Benchmark for C16H14N2O4 (P-1)

### Volume
| source | value | notes |
|---|---|---|
| measured | 9.72 Å³/atom | 173 K, diffraction |
| r2SCAN+rVV10 | 9.09 Å³/atom | calculated |